Crystal; Symmetry; Case; Theory; Remark; Result; experiment
tetragonal YC2; -; J ∥ [010] on (101), single crystal, Fuchs-Sondheimer-type diffuse surfaces with p = 0; r2SCAN + a Boltzmann size-effect model; "not checked against measurements; its bulk resistivity comes from a calculation that missed its lab check"; "ρ_film (5 nm, 295 K) 33.5 μΩ-cm; ρ_film (10 nm, 295 K) 25.3 μΩ-cm; ρ_film (20 nm, 295 K) 21.1 μΩ-cm"; -
Al3Zr; I4/mmm; 0.2 at.% excess Al, D023 structure; r2SCAN + dilute-defect thermodynamics; this method missed its lab check on diffusion in compounds; effective activation energy of Al vacancy diffusion along the c axis at 300 °C (formation + migration) 3.28 eV; -
t-HfO2 (110) slab in vacuum (P42/nmc, 6 cation layers); -; Miller indices referred to a 3.6 × 3.6 × 5.2 Å cell, 2 HF adsorbed per 26 Å² surface cell on each side; PBEsol on r2SCAN+rVV10 geometries; "not checked against measurements; it may have no barrier to the lower form; the bare film was held to its symmetry; only metastable"; average adsorption energy E_ads per HF molecule, referenced to the clean slab (negative if favourable) -2.373 eV; -
amorphous SiO2 with 4.1 OH per nm²; -; "tricarbonyl(trimethylenemethane)ruthenium adsorbed on a full inhibitor layer of butyl(dimethylamino)dimethylsilane (bound by SiMe2(nBu)(NMe2) + H* → SiC6H15* + C2H7N; 2.1 per nm²), 1.45 nm² cell, gas at 10 Pa"; transition-state theory on rev-vdW-DF2//r2SCAN+rVV10; "not checked against measurements; one patch of a glass that a learned potential made; the slab has a lower form; with estimated vibrations"; log10 θ_eq of the intact molecule at 250 °C, neglecting reactions -10.7; -
Ta in place of one Ru atom in the top plane of the Ru(10-10) surface; -; -; BEEF-vdW on rescaled rev-vdW-DF2 geometries; the same calculation in rev-vdW-DF2 missed its lab check on pure metals; "substitution energy E_sub (Ta on the Ru site, elemental solid reference states) -0.90 eV; energy change on moving the impurity to this site from an equivalent site 4.6 Å below the surface -0.12 eV"; -
C40 TaSi2; -; -; rev-vdW-DF2; -; V/N 14.6 Å³ per atom; volume 14.47 Å³/atom (diffraction)
Si2N2O in non-crystalline form; -; reaction Si-O + HF → Si-F + H-O of one molecule with one Si-O bond, site selected for a low-energy activated complex, Si–O distance 1.63 Å, first shell of 3 O and 1 N for the attacked Si and 2 Si for the leaving O, Si–O–Si = 120°; r2SCAN+rVV10; "not checked against measurements; a learned potential made the glass"; encounter complex energy relative to the infinitely separated molecule and glass -0.61 eV; -
gas-phase dissociative electron attachment e⁻ + AlH(OSiMe3) → AlH⁻ + OSiMe3; -; -; PBE0-D3(BJ)//ωB97X-D3(BJ); not checked against measurements; thermodynamic threshold energy at 0 K 3.93 eV; -